VSb2 (I4/mcm, tetragonal), (110) biaxial strain, ε = -1% by PET-OMat-S (machine-learned potential) → atomic volume 20 Å3/atom; vs observed: unstrained VSb2 (I4/mcm): volume = 20.18 Å³/atom (293 K, diffraction)
IrB (P-6m2, hexagonal) by HSEsol → atomic volume 10 Å3/atom
ordered Ta1.5Nb1.5Ru (I4mm, tetragonal) by mBEEF → atomic volume 16 Å3/atom
Cu2InGaSe4 (I-4), +2% uniaxial strain along [110] by DFT (r2SCAN) → atomic volume 23 Å3/atom
CsZnAs (P-6m2, hexagonal) by DFT (LDA) → atomic volume 29 Å3/atom
MgZnCd5O7 (Cm, monoclinic) by r2SCAN+D4 → atomic volume 15 Å3/atom
CaLaS2 (P4/mmm) by TM → atomic volume 24 Å3/atom
Cu2MgSnS4 (I-4, tetragonal) by MACE-MPA-0 (machine-learned potential) → atomic volume 21 Å3/atom